Crystal & Symmetry & Case & expt. & Theory & Remark & Computed band gap [eV] \\
\hline
GaAlN$_2$ & P3m1, No. 156 & - & - & HSE06@PBE & - & 4.20 \\
Cd2SeS & P-4m2 & - & - & SCAN & - & 1.17 \\
low cristobalite (SiO$_2$) & - & - & SiO2 (amorphous): band gap = 8.9 eV (approximate) & AM05 & - & 5.69 \\
Sr$_2$CuO$_3$ & Immm, No. 71 & (010) surface, thickness t = 7.8 Å & bulk Sr2CuO3 (Immm): optical gap = 1.5 eV (roughly, the absorption edge, at an unstated temperature) & PBEsol & - & 0.68 \\
B$_4$N$_3$P & Cm, No. 8 & (010) surface, thickness t = 6.8 Å & - & HSE06@PBE & - & 2.37 \\
ferroelectric LiNbO$_3$ & R3c, No. 161 & (11-20) surface, thickness t = 10.1 Å & bulk LiNbO3 (trigonal, R3c): band gap = 4.2 eV (single crystal) & HSE06@PBE & - & 5.08 \\
Cs$_3$KAg$_4$O$_4$ & Imm2, No. 44 & - & - & PBEsol & - & 1.48 \\
BaSrScTaO$_6$ & F-43m, No. 216 & - & - & LDA & - & 3.05 \\
rock-salt PbTe & Fm-3m, No. 225 & (110) surface, thickness t = 4.6 Å & bulk PbTe (rock salt, Fm-3m): band gap = 0.31 eV (300 K) & r2SCAN+rVV10 & - & 1.29 \\
MgIn6HfO12 & C2 & - & - & PBE & - & 1.08 \\
TaMo & - & film with its surfaces parallel to the (100) planes, ~10 Å thick, outermost Ta replaced by Nb & - & PBE & - & 0.00 \\
Bi$_2$Sb$_2$Se$_3$Te$_3$ & C2/m, No. 12 & - & - & HSE06 & doubtful: the step to a band edge, which was taken from another method's bands, may not hold here & 0.00 \\
NaHgH3 & Pm-3m & - & - & r2SCAN & - & 0.00 \\
SnSi$_2$O$_6$ & C222, No. 21 & - & - & PBE0 & - & 5.89 \\
Li$_3$Bi & P6$_3$/mmc, No. 194 & (10-11) surface, thickness t = 11.2 Å & bulk Li3Bi (Fm-3m): band gap = 0.7 eV (thermal gap) & HSE06 & - & 1.13 \\
TiMoC & P3m1, No. 156 & (11-20) surface, thickness t = 6.0 Å & - & LDA & - & 0.00 \\
KLaC2O6 & Cm & - & - & PBEsol & - & 4.09 \\
wurtzite InAs & P6$_3$mc, No. 186 & (10-10) surface, thickness t = 15.1 Å & InAs (wurtzite, P63mc): band gap = 0.44 eV (nanostructure, 300 K, polarized photocurrent spectroscopy) & HSE06 & - & 0.92 \\
In2Ga4PSbAs4 & Pm & - & - & PBE & - & 0.00 \\
BeZnSTe & R3m & (11-20) surface, 5.9 Å film & - & PBE+D3(BJ) & - & 1.89 \\
MoCr2Si6 & C222 & (001) surface, 6.4 Å film & - & vdW-DF-cx & doubtful & 0.00 \\
orthorhombic CrAs & - & (100) surface, thickness t = 11.2 Å & bulk CrAs (Pnma): band gap = 0 eV (a metal, no gap) & LDA & - & 0.00 \\
GaSb & - & film with its surfaces parallel to the (110) planes, ~9 Å thick, outermost Sb replaced by As & - & HSE06@PBE & - & 0.99 \\
Mg$_2$Sn$_2$SiGeO$_{10}$ & Cm, No. 8 & - & - & HSE06@PBE & - & 3.87 \\